Computed values

SnSb₂S₂Te₂ [No. 160]; rev-vdW-DF2; E_f: -0.1 eV/atom
anatase hafnia; PET-OMat-S+D3(BJ) (machine-learned potential); E − E_fluorite: -38.48 meV/atom
2H-tin(IV) sulfide, -3.6% biaxial strain in the (0001) plane, other dimensions held; PBE+D3(BJ)+SOC; theoretical band gap: 1.3 eV [experimental value: SnS2 (P-3m1): band gap 2.22 eV (single crystal, n-type, grown by chlorine vapor transport)]
Be₂HfCo [No. 225]; DFT (LDA); average volume per atom: 11 Å³/atom
ordered Sc₀.₇₅Ga₀.₂₅N [No. 123]; DFT-PBEsol; B0: 211 GPa
gamma-InSe [R3m], +1% uniaxial strain along [0001]; PBE0@PBE; theoretical band gap: 1.2 eV [experimental value: unstrained InSe (γ, R3m): band gap 1.26 eV (single crystal, 300 K, direct)]
Cr₂AlTaSe₆ [No. 146]; HSEsol; largest atomic spin magnetic moment: 2.946 Bohr magnetons
CdCl2-type nickel(II) chloride; PBE0; largest atomic spin magnetic moment: 1.634 Bohr magnetons [experimental value: ordered moment 2.11 μB (CdCl2 type, for Ni)]
Pb [Im-3m]; DFT-PBEsol; average volume per atom: 30 Å³/atom [experimental value: Pb (Fm-3m): volume 30.32 Å³/atom (diffraction)]
CuZnGaSb₂ [No. 47]; DFT (LDA); theoretical band gap: 0.0 eV
NbWS₄ [No. 8]; SCAN; theoretical band gap: 0.0 eV
ScCu2 [I4/mmm], at 2.5 GPa; DFT-PBE; average volume per atom: 15 Å³/atom